According to DFT (PBEsol), L12 NiPt3 in Pm-3m has a cell volume per atom of 14.0 Å3/atom.
At the DFT-LDA level, Ga2Al2P3As in Amm2 (-2.4% uniaxial strain along [010]) shows a cell volume per atom of 20.2 Å3/atom.
At the r2SCAN meta-GGA level, Ti2Ru3RhAl2 in P4/mmm shows a cell volume per atom of 14.0 Å3/atom.
According to RPBE, cubic double perovskite GaO6SbSr2 has a cell volume per atom of 13.3 Å3/atom.
At the PET-OMat-S (machine-learned potential) level, AlAs3In6P4 in R3m (+0.5% uniaxial strain parallel to [0001]) shows a cell volume per atom of 27.0 Å3/atom.
According to r2SCAN meta-GGA, Cl6K2LiLu in R-3m has a cell volume per atom of 26.6 Å3/atom.
According to DFT (PBEsol), WC-type NNb has a cell volume per atom of 10.6 Å3/atom. In the lab, it shows a volume of 10.44 Å³/atom (diffraction).
At the SevenNet-0 (machine-learned potential) level, Nb3Te4 in P63/m (-2% uniaxial strain parallel to [1-100]) shows a cell volume per atom of 26.2 Å3/atom. Experiment gives unstrained Nb3Te4 (P63/m) a volume of 25.69 Å³/atom (diffraction).
At the r2SCAN meta-GGA level, ordered Hf0.8Ti0.2N in I4/mmm shows a cell volume per atom of 11.2 Å3/atom.
According to DFT (PBE), ordered In0.25Al0.75P in P3m1 has a cell volume per atom of 22.2 Å3/atom.
According to DFT (PBE), Cd2LaN4Ta in I-4m2 (12 GPa) has a cell volume per atom of 13.4 Å3/atom.
According to PET-OMat-S+D3(BJ) (machine-learned potential), beta-N4Sn3 (ε_biax = -1% in the (11-20) plane) has a cell volume per atom of 16.6 Å3/atom.
At the PBE+U level, MnFe4O7 in C2/c shows a cell volume per atom of 13.8 Å3/atom.
At the DFT (PBE) level, alpha-GaN shows a cell volume per atom of 12.2 Å3/atom. Experiment gives it a volume of 11.52 Å³/atom (diffraction).
At the DFT (PBEsol) level, LaRh3 in R-3m (+2% uniaxial strain parallel to [11-20]) shows a cell volume per atom of 17.7 Å3/atom. Measurements on unstrained LaRh3 (R-3m) find a volume of 18.06 Å³/atom (diffraction).
At the rev-vdW-DF2 level, TaTe4W in P-6m2 shows a cell volume per atom of 26.2 Å3/atom.